At the RPBE level, tetragonal HfSiC2 (P-4m2, no. 115) shows a frequency of the lowest Γ-point optical mode (negative values denote imaginary frequencies) of 218.8 1/cm. According to DFT (LDA), monoclinic ordered CuAlS0.5Se1.5 (C2, no. 5) has a computed smallest valence-to-conduction band gap at the same k-point of 1.177 eV. According to DFT-PBEsol, rhombohedral Na2HCl (R-3m, no. 166) has a B0 of 23 GPa. According to DFT (r2SCAN), TiW2NbC4 (Pmm2) (at 15 GPa) has a unit-cell edge length a of 2.924 Å, a cell parameter along the b axis of 5.570 Å, a lattice constant c of 5.090 Å, a volumetric mass density of 11.15 g/cm^3, an average nearest-neighbor distance ⟨dNN⟩ of 2.161 Å and a d_min(Nb–first shell) of 2.213 Å. At the DFT-PBE level, rutile VO2 (P42/mnm, no. 136) ((110)-layered antiferromagnetic order) shows a volumetric mass density of 4.605 g/cm^3 and an average nearest-neighbor distance ⟨dNN⟩ of 1.919 Å. When VO2 (tetragonal, P42/mnm) is measured, the density is 4.65 g/cm³ (theoretical density). At the DFT-PBE level, monoclinic Ge2InSbTe5 (Cm, no. 8) shows a unit-cell edge length a of 13.51 Å, a cell parameter along the b axis of 6.091 Å, a lattice constant c of 9.773 Å, a volumetric mass density of 5.767 g/cm^3, an average nearest-neighbor distance ⟨dNN⟩ of 2.817 Å and a β (conventional cell) of 133.1 deg. Experiment gives Ge2InSbTe5 (trigonal, P-3m1) a density of 6.4356 g/cm³ (X-ray density from lattice parameters). At the MACE-MPA-0 (machine-learned potential) level, orthorhombic HfSnS4 (Imma, no. 74) (-0.75% isotropic strain within the (010) plane) shows a V/N of 23.7 Å³/atom. According to DFT-PBE, monoclinic ordered GeS0.25Se0.75 (Pm, no. 6) has an average electron effective mass of 0.25 m_e. According to PBE+D4, InAlSb2 (I-42d) (+3% biaxial strain in the (001) plane) has a frequency of the lowest Γ-point optical mode (negative values denote imaginary frequencies) of 42.36 1/cm. According to PET-OMAD-S (machine-learned potential), monoclinic In4Al2P3Sb2As (Cm, no. 8) has a B0 of 58 GPa. According to rev-vdW-DF2, 2H-WTe2 (P63/mmc, no. 194) has a G_Hill of 33.17 GPa, a Young's modulus E in the Hill approximation of 78.11 GPa, a C11 of 133.9 GPa, a C12 of 25.85 GPa and a C13 of 11.67 GPa. Experiment gives WTe2 (Pmn21) a Young's modulus of 149.1 GPa (monolayer). At the revPBE level, hexagonal Cs2Zn3N2S (P6/mmm, no. 191) shows a reciprocal of the direction-averaged inverse hole effective mass of 1.165 m_e. At the DFT (r2SCAN) level, α-V2O5 (-3.6% isotropic strain within the (001) plane) shows a unit-cell edge length a of 3.421 Å, a cell parameter along the b axis of 11.17 Å, a lattice constant c of 4.603 Å, a volumetric mass density of 3.434 g/cm^3, an average nearest-neighbor distance ⟨dNN⟩ of 1.683 Å and a d_min(V–first shell) of 1.587 Å. In the lab, V2O5 (Pmmn) shows a = 3.564, b = 11.512, c = 4.368 Å (292 K, diffraction, on the paper's own axes). In the lab, unstrained V2O5 (rhombic, Pmmn) shows a density of 3.357 g/cm³ (291 K). According to PET-OMat-S (machine-learned potential), B2NP (R3m) (remark: without LO-TO splitting) has a maximum zone-center phonon frequency (no LO-TO splitting) of 987 1/cm. At the DFT (r2SCAN) level, tetragonal B2Te5 (I4/m, no. 87) shows a frequency of the lowest Γ-point optical mode (negative values denote imaginary frequencies) of 80.31 1/cm. According to r2SCAN+D3(BJ), trigonal Ga3PAs2 (P3m1, no. 156) (P3m1-ordered, unlike-pair fraction 33%) (remark: doubtful: it includes the strain energy of another functional's geometry) has a ΔHf of -0.45 eV per atom.